Task: estimate the HISS result for trigonal PbCdSnS3 (#156) (biaxial ε∥ = -0.75%, (0001) plane).
Answer: theoretical smallest valence-to-conduction band gap at the same k-point 1.131 eV, energy difference ΔE with respect to the unstrained lattice 0.906 meV atom⁻¹ and direction-averaged in-plane stress σip (positive for tension) -0.830 GPa

Task: estimate the HSE06 hybrid DFT result for rhombohedral InAlO3 (#161) (constrained to the BiAlO3 lattice).
Answer: theoretical smallest valence-to-conduction band gap at the same k-point 3.549 eV

Task: estimate the DSH result for monoclinic CaAl2O4 (#11) (biaxial ε∥ = -1.6%, (001) plane).
Answer: theoretical smallest valence-to-conduction band gap at the same k-point 8.752 eV

Q: What does WC give for tetragonal Li2Be2PBi (#99)?
A: The theoretical smallest valence-to-conduction band gap at the same k-point is 0.577 eV.

Task: estimate the HSE06 hybrid DFT result for Zn2STe (P3m1) (+1.5% uniaxial strain along [0001]).
Answer: theoretical smallest valence-to-conduction band gap at the same k-point 1.162 eV

Q: What does r2SCAN meta-GGA give for monoclinic MgZnO2 (#12) (-2% uniaxial strain parallel to [010])?
A: The theoretical smallest valence-to-conduction band gap at the same k-point is 3.188 eV.
Measurements on MgZnO2 (alloy, P63mc) find a band gap of 4.5 eV (film).

Task: estimate the HSE06 hybrid DFT result for PtSO4 (I-4).
Answer: theoretical smallest valence-to-conduction band gap at the same k-point 3.762 eV

Task: estimate the HSE06 hybrid DFT result for Ba4H4At3Cl (I4mm).
Answer: theoretical smallest valence-to-conduction band gap at the same k-point 3.909 eV

Task: estimate the revPBE0 result for two-layer pseudowollastonite (CaSiO3) (biaxial ε∥ = +2%, (001) plane).
Answer: theoretical smallest valence-to-conduction band gap at the same k-point 7.448 eV

Q: What does GGA-PBEsol give for orthorhombic Pb8SSe6Te (#65) (remark: doubtful: the gap is so narrow that the bands may be crossed or inverted)?
A: The theoretical smallest valence-to-conduction band gap at the same k-point is 0.137 eV.

Q: What does PBE0 give for monoclinic AsB3O6 (#5)?
A: The theoretical smallest valence-to-conduction band gap at the same k-point is 7.238 eV.

Q: What does HSE06 hybrid DFT give for rhombohedral RbH (#160) (constrained to the CsH lattice)?
A: The theoretical smallest valence-to-conduction band gap at the same k-point is 3.809 eV.
As measured, unstrained RbH (Fm-3m) has an optical gap of 4.91 eV (at an unstated temperature, by optical transmission).